Computed values

crystal; symmetry; system; measured; functional; remark; result
Al2TaW5; P-4m2, #115; -; -; PET-OMAD-S (machine-learned potential); -; heat of formation -0.1 eV atom⁻¹
BaSrBiAsO6; R3; -; -; r²SCAN; -; heat of formation -2.1 eV atom⁻¹
Au2Cs3I; P4/mmm, #123; -; -; r²SCAN; -; ε(0) 8
Ag2Se2Sr; I4/mmm, #139; -; -; GGA-PBEsol; -; effective mass of electrons 0.08 mₑ
CdHg5S4Te2; P3m1, #156; -; -; r²SCAN; -; volume 29 Å3/atom
silver gallium selenide (AgGaSe2); P-4m2, #115; uniaxially strained by +2.4% along [110], zero transverse strain; unstrained AgGaSe2 (I-42d): band gap = 1.8 eV; LAK; -; calculated minimum direct band gap 0.478 eV
CrNi3S4; P-43m, #215; -; -; optB88-vdW+SOC; -; density of electronic states g(E) within roughly 0.2 eV on either side of the Fermi level 1.084 states/eV per atom
GaSc2Zn; Fm-3m, #225; -; -; SOGGA; -; "density of electronic states g(E) within roughly 0.2 eV on either side of the Fermi level 0.657 states/eV per atom; average electron speed at the Fermi level 3.082 10⁵ m/s"
Mg3PtZn3Ge2; P-62m; -; -; HSE; -; incompressibility 77 GPa
IrRuY; Imma, #74; -3% biaxial strain parallel to (001); -; r²SCAN; -; "maximum first-shell bond length around iridium 2.691 angstrom; out-of-plane strain normal to (001) 4.229 %"
CdPbSe2SnTe; Imm2, #44; -; -; TASK; -; calculated energy band gap 0.4 eV
cubic niobium-tin; -; -; volume = 18.42 Å³/atom (diffraction); PET-OMat-S (machine-learned potential); -; volume 19 Å3/atom
CaLaRu2Sn2; P4mm; -; -; MACE-MPA-0 (machine-learned potential); -; "single-crystal elastic constant C44 20.96 GPa; ν (Hill average) 0.289; isotropic aggregate V_P 3.778 km s⁻¹; polycrystalline transverse sound velocity 2.059 km s⁻¹; Θ_D (elastic) 233.9 K"
GeO2SiSr6; Imm2, #44; pressure: 2 GPa; -; r²SCAN; without LO-TO splitting; highest-frequency Γ mode without LO–TO splitting 372 cm^-1
Cu2ZnGeSe2S2; C2; -; Cu2ZnGeSe2S2 (alloy, I-4): band gap = 1.69 eV (film, external quantum efficiency edge); HSE; -; calculated energy band gap 1.3 eV
AlBi7Ga6; R3m, #160; -; -; PET-MAD-S 1.6 (machine-learned potential); -; volume 32 Å3/atom
SnGeSTe; Cm; -; -; CAM-B3LYP; -; calculated energy band gap 2.8 eV
antimony nitride (SbN); C2/m, #12; -; -; r²SCANh; -; calculated energy band gap 1.9 eV
K2MgNa2P4Zn3; Fmm2, #42; ε_[100] = +3%, uniaxial; -; HSE; -; "calculated minimum direct band gap 1.570 eV; strain energy 4.442 meV/atom; axial stress under uniaxial loading (tensile positive) 2.095 GPa"
Al4CoPt3; R3, #146; -; -; PBEsol+DMFT; -; "largest persistent d-electron local moment in the paramagnet 0.530 μ_B; largest instantaneous d-shell moment m_inst 1.414 μ_B; quasi-particle mass in units of the bare band mass 1.483"
GeHfO8Sn2; Pmmm, #47; -; -; r²SCAN-L; -; hole effective mass (harmonic mean over directions) 1.862 mₑ
palladium monogermanide (PdGe); P213, #198; pressure: 15 GPa; -; HSE; -; density of electronic states g(E) within roughly 0.2 eV on either side of the Fermi level 0.231 states/eV per atom
AsSiTi6; Pm-3, #200; -; -; GGA-PBEsol; -; lowest optical-branch frequency at the BZ center (negative for an imaginary mode) 145.0 cm^-1
In2MgSe6Zn2; P1, #1; -1% biaxial strain parallel to (100); -; MACE-MPA-0 (machine-learned potential); -; volume 27 Å3/atom
FeGe2; P42/mnm; -; FeGe2 (I4/mcm): band gap = 0 eV (metallic, no gap); GGA-PBEsol; -; calculated energy band gap 0.0 eV
CuAl3As2Se2; P-4m2; -; -; PET-OMAD-S (machine-learned potential); -; volume 22 Å3/atom
Ca2CdO6W; R3, #146; -; -; LDA; -; heat of formation -2.7 eV atom⁻¹
N4PtSi4Zn; P42/mcm, #132; -; -; r²SCAN; -; calculated minimum direct band gap 1.768 eV
K2NiF4-type Rb2MgF4; I4/mmm; +2% uniaxial strain along [100]; -; r²SCAN; -; "strain energy 1.429 meV/atom; axial stress under uniaxial loading (tensile positive) 1.388 GPa"
CaCd2La; Fm-3m, #225; -; -; GGA-PBEsol; -; heat of formation -0.4 eV atom⁻¹
Mo3Ni2V3; R32, #155; -; -; GGA-PBEsol; -; lowest optical-branch frequency at the BZ center (negative for an imaginary mode) 126.7 cm^-1
CdS2Zn; P3m1, #156; +1% biaxial strain parallel to (0001); -; HSE; -; calculated minimum direct band gap 2.330 eV